Calculated properties

MgZn₃O₄ (Cm, monoclinic), +3% strain along [001], no Poisson relaxation | PW91 | theoretical smallest direct gap: 1.335 eV [lab value: Mg0.25Zn0.75O (alloy, wurtzite, P63mc): band gap = 3.8 eV (film, 300 K, optical absorption)]
MgSiO3 (R3c) | GW (G₀W₀@PBE) | theoretical smallest direct gap: 8.294 eV [lab value: MgSiO3 (enstatite, Pbca): band gap = 8.8 eV (300 K, normal-incidence specular reflectance)]
WMo3Se2Te6 (P3m1), +2.4% biaxial strain in the (0001) plane | HSE06@PBE (remark: doubtful: the step to a band edge, which was taken from another method's bands, may not hold here) | theoretical smallest direct gap: 0.678 eV
titanium dioxide (TiO₂) (P3₂21, trigonal), +0.75% isotropic strain within the (0001) plane | PBEsol0 | theoretical smallest direct gap: 5.853 eV [lab value: unstrained TiO2 (anatase, I41/amd): smallest direct gap = 3.5 eV]